First-principles data

Calculations on euclase (BeAlSiO4(OH)) with vdW-DF3-opt2 yield a cell volume per atom of 9 Å3/atom. In experiments on BeAlSiO4(OH) (P21/c), the volume is 8.67 Å³/atom (diffraction).

With r²SCAN, we obtain for pyrite-type SiAs2 in Pa-3 a cell volume per atom of 19 Å3/atom. Experiment gives it a volume of 18.21 Å³/atom (diffraction).

With revPBE, we obtain for PrAlO3 in R-3c an incompressibility of 174 GPa.

Calculations on calcite-type VBO3 in R-3c with SCAN yield a cell volume per atom of 9 Å3/atom. Measurements on it find a volume of 8.64 Å³/atom (diffraction).